At the MGGAC level, ZnSiAs2 in R3m (P = 1.5 GPa) shows a calculated VBM–CBM gap of 0.0 eV. Experiment gives ZnSiAs2 (chalcopyrite, I-42d) at ambient pressure a band gap of 1.74 eV (298 K, pseudodirect). At the PET-MAD-S 1.6 (machine-learned potential) level, FrKI2 in R-3m ((0001) plane strained biaxially by +1.5%) shows an average volume per atom of 55 Å3/atom. According to r²SCAN, Cd2GeSn3Se6 in C2/m has an average volume per atom of 25 Å3/atom. According to PET-MAD-S 1.6 (machine-learned potential), In2Ga3P2As3 in Imm2 (remark: without LO-TO splitting) has an ω_max(Γ) of 347 cm⁻¹. According to GGA-PBEsol, CdScAu2Si2 in P-6m2 has a c33 of 144.2 GPa, a c44 of 50.80 GPa, a Poisson's ratio (Voigt–Reuss–Hill average) of 0.305, a polycrystalline longitudinal sound velocity of 4.415 km/s, a polycrystalline transverse sound velocity of 2.337 km/s and an elastic Debye temperature θD of 299.1 K. According to r²SCAN, Cs3BO3 in P6_3/m has a hole effective mass (harmonic mean over directions) of 5.426 m₀. According to optB86b-vdW, ScHfZr2 in Cmmm has a density of states N(E) averaged over approximately EF ± 0.2 eV of 1.453 states/eV per atom and an average vF of 3.542 10⁵ m/s. At the RS-DDH level, CdZn4S5 in R3m (strained +3.6% in shear between [0001] and [11-20]) shows a calculated minimum direct energy gap of 2.920 eV. In the lab, CdZn4S5 (alloy, F-43m) shows a band gap of 3.25 eV (film, 190 nm, optical absorption). At the PET-MAD-S 1.6 (machine-learned potential) level, AgPdIn2Bi2 in F222 shows a formation energy of -0.1 eV/atom. According to LDA, rock-salt ZrN (uniaxial [001] strain of +2.4%) has a density of states N(E) averaged over approximately EF ± 0.2 eV of 0.328 states/eV per atom, an average vF of 10.14 10⁵ m/s, a directionally averaged bare plasma frequency of 8.902 eV, a Drude plasma frequency for light polarized in the basal plane of 8.997 eV, a Drude plasma energy ħω_p along the c axis of 8.707 eV and a bulk resistivity × MFP, directional mean of 6.590 10⁻¹⁶ Ω m². Experimentally, ZrN (Fm-3m) has a plasma energy of 8.08 eV (film, Drude-Lorentz fit to a published dielectric function) and a plasma energy of 7.66 eV (film, 295 K, Drude-Lorentz fit to published optical spectra). According to HSE, ZrIn2Zn in I4/mmm has a density of states N(E) averaged over approximately EF ± 0.2 eV of 0.565 states/eV per atom, an average vF of 5.738 10⁵ m/s, a Hill shear modulus of 56.22 GPa, an E_Hill of 139.0 GPa, a c11 of 143.2 GPa and a c12 of 73.99 GPa. According to r²SCAN+rVV10, RhCu5 in P4/mmm has a formation energy of 0.0 eV/atom. At the r²SCAN level, Hf2RhCu3 in P4mm (P = 16 GPa) shows a (V − V0)/V0 of -8.019 %. According to LDA+SOC, Li2BrClF8 in P-4 (remark: doubtful) has a hole effective mass (harmonic mean over directions) of 5.247 m₀. According to HSE, Mg2CdZnTe4 in R3m has a calculated minimum direct energy gap of 2.062 eV. According to HSE, Ba4GeP in P4/mmm has an average volume per atom of 40 Å3/atom. According to PET-OMAD-S (machine-learned potential), In5GaAs2Bi4 in C2 has a min. optical phonon freq. at Γ (imag. as negative) of 23.40 cm⁻¹. At the PET-MAD-S 1.6 (machine-learned potential) level, Cu2ZnGeTe2Se2 in P1 (remark: without LO-TO splitting) shows an ω_max(Γ) of 228 cm⁻¹. At the LDA level, ZrNiCuAl in P-3m1 shows a formation energy of -0.5 eV/atom. At the HSE level, Cu5Si in Cmmm shows a calculated VBM–CBM gap of 0.0 eV. At the r²SCAN level, AlGa3O6 in Pc shows an ε(0) of 15. According to r²SCAN, LiCd2AlSe4 in I-4 has an average volume per atom of 26 Å3/atom. At the HSE level, A15 Ti3Ir in Pm-3n (+3.6% biaxial strain in the (001) plane) shows a calculated VBM–CBM gap of 0.0 eV. Measurements on unstrained Ti3Ir (A15, Pm-3n) find a band gap of 0 eV (a metal, no gap). At the r²SCAN+rVV10 level, LiSr2AgO4 in P4/mmm (uniaxial [001] strain of -3%) shows a calculated VBM–CBM gap of 1.0 eV.